Task: estimate the a learned potential, on a structure that the potential relaxed and DFT didn't result for Sm3Sc3Pd2Cu intermetallic (space group P-62m, #189).
Answer: V_MLIP (MLIP-relaxed geometry, not DFT-relaxed) 23.06 Å3/atom, MLIP formation energy (MLIP-relaxed structure, no DFT relaxation) -0.434 eV per atom and MLIP energy above competing phases (MLIP-relaxed structure, no DFT relaxation) 45 meV atom⁻¹

Q: What does VASP (PBE, rigid bands) give for H|Ge2|F at +0.5% strain with 5×10¹² electrons per cm²?
A: The Stark shift of the band gap is -48 meV.

Q: What does VASP (mBJ) give for AlGa3As2P2 with a thickness of 1.5 µm and a doping concentration of 1 × 10¹⁵ cm⁻³ (remark: an upper limit)?
A: The log10 of the tunneling current density at breakdown is -20 A/cm².

Q: What does DFT-HSE06 give for BiBO3 (space group P21/c, #14)?
A: The calculated direct band gap is 4.23 eV.

Task: estimate the DFT-r2SCAN result for ErV2Ga4 intermetallic (space group I4/mmm, #139).
Answer: volume 15.9 Å3/atom
In experiments on ErV2Ga4 (I4/mmm), the volume is 16.22 Å³/atom (diffraction).

Q: What does DFT-r2SCAN give for bismuth tin selenide (Bi2Sn3Se6) (space group Cmcm, #63)?
A: The density ρ is 6.53 g/cm³ and the energy of cohesion is 3.09 eV per atom.
Measurements on Bi2Sn3Se6 (cubic, Fm-3m) find a density of 6.5578 g/cm³ (calculated from X-ray cell).

Task: estimate the DFT-PBEsol result for NdNiAl intermetallic (space group Pnma, #62) (remark: 4f moments left out).
Answer: magnetic moment per atom 0.00 μB per atom
As measured, NdNiAl (Fe2P type, P-62m) has a saturation moment per atom of 0.533 μB (printed per rare-earth atom).

Task: estimate the DFT-HSE06 result for LiSO3Cl (space group C2/m, #12).
Answer: calculated direct band gap 6.44 eV